With PBE+D3(BJ), we obtain for a two-dimensional (2D) nanosheet of CuAlI4 (-0.5% equibiaxial in-plane strain) a theoretical direct gap E_g,dir of 0.675 eV.
With SevenNet-0 (machine-learned potential), we obtain for Pb2ZrSnO6 (P4/mmm) (remark: without LO-TO splitting) an ω_max(Γ) of 717 cm-1.
With DFT (LDA), we obtain for Pb3SSeTe (P3m1) an atomic volume of 28.6 Å³ per atom.
With optB88-vdW, we obtain for Na2PdC2 (P-3m1) a theoretical band-gap energy of 0.82 eV. Experiment gives it a smallest direct gap of 2.09 eV (powder, diffuse reflectance).
With PBEsol+SOC, we obtain for PdTe2 (P-3m1) a theoretical band-gap energy of 0.00 eV. In experiments on it, the band gap is 0 eV (C6, a metal, no gap).
With PET-OMAD-S (machine-learned potential), we obtain for Ga2Al3BP6 (P3m1) a lowest zone-center optical phonon frequency (negative if imaginary) of 52.23 cm-1.
Calculations on AuScZn2 (Fm-3m) with PET-OMAD-S (machine-learned potential) yield a Hill-averaged shear modulus G_H of 41.54 GPa, an E_Hill of 110.8 GPa, a single-crystal elastic constant C11 of 131.3 GPa, a single-crystal elastic constant C12 of 101.5 GPa, a single-crystal elastic constant C44 of 79.94 GPa and an isotropic Poisson ratio (VRH) of 0.334.
With LAK, we obtain for Ta4WN5 (P-6m2) (+2% axial strain along [0001] at fixed cross-section) a theoretical band-gap energy of 0.00 eV.
Calculations on beta-Si3N4 (P63/m before relaxation) with PBE0@PBE yield a theoretical direct gap E_g,dir of 6.745 eV. Experimentally, Si3N4 (Fd-3m) has a band gap of 4.85 eV (powder, soft X-ray emission and absorption).
With DFT (LDA), we obtain for CoNiO2 (P2/m) (remark: doubtful: it includes the strain energy of another functional's geometry) a heat of formation of -0.81 eV/atom.
Calculations on a two-dimensional (2D) nanosheet of Sn3S2Se4 (+0.8% equibiaxial in-plane strain) with PBEsol+SOC (remark: doubtful) yield a CBM depth below vacuum of 5.17 eV.
Calculations on rock-salt ScSb (Fm-3m) with DFT-PBE yield a bulk modulus B_0 of 66 GPa. Experimentally, it has a bulk modulus of 58 GPa.
Calculations on Mg6SeSTe4 (C222) with DFT (r2SCAN) yield a conduction-band effective mass of 0.25 m_0.
Calculations on a two-dimensional (2D) nanosheet of GeSb2SeTe3 with DFT (r2SCAN) (remark: doubtful) yield a CBM depth below vacuum of 4.24 eV.
Calculations on YLuCl6 (C2) (+1% uniaxial strain along [100]) with PBE+D3(BJ) (remark: without LO-TO splitting) yield an ω_max(Γ) of 262 cm-1.
With DFT-PBEsol, we obtain for CsNa3Se6 (Cm) an atomic volume of 27.3 Å³ per atom.